HfLiZr2 in No. 25, ε_[001] = -1.5%, uniaxial | GGA-PBEsol | mean atomic volume: 20.8 Å³ per atom
CLi4OSe6 in No. 157 | MACE-MPA-0 (machine-learned potential) (remark: doubtful: it relaxed to a cell whose proportions differ from the given one's by over 8%) | mean atomic volume: 18.8 Å³ per atom
S4SnV in No. 156 | PBE+D3(BJ) | mean atomic volume: 19.8 Å³ per atom
AuI4Li3 in No. 139 | PET-MAD-S 1.6 (machine-learned potential) | mean atomic volume: 27.5 Å³ per atom
MoAg in Cmmm, +2% biaxial strain in the (100) plane | MACE-MPA-0 (machine-learned potential) | mean atomic volume: 16.7 Å³ per atom
1T-PtSe2 in P-3m1 | rev-vdW-DF2 | mean atomic volume: 20.6 Å³ per atom; vs measured: volume 20.18 Å³/atom (diffraction)
Hf2O9Sr3Zr in No. 123 | GGA-PBEsol | mean atomic volume: 13.9 Å³ per atom
AuTeI in P21/c | PBE+D3(BJ) | mean atomic volume: 31.8 Å³ per atom; vs measured: volume 32.36 Å³/atom (diffraction)
PtSn4 in No. 68, (001)-plane biaxial strain: +1.5% | PET-OMat-S (machine-learned potential) | mean atomic volume: 25.3 Å³ per atom; vs measured: unstrained PtSn4 (Ccce): volume 23.39 Å³/atom (diffraction)
PdPtSe4 in No. 14, (001)-plane biaxial strain: +1% | rev-vdW-DF2 | mean atomic volume: 22.1 Å³ per atom
W2VGe2Si4 in C2/m | GGA-PBEsol | mean atomic volume: 13.7 Å³ per atom
AlGa6InP8 in No. 6, ε_[010] = +0.8%, uniaxial | GGA-PBE | mean atomic volume: 21.6 Å³ per atom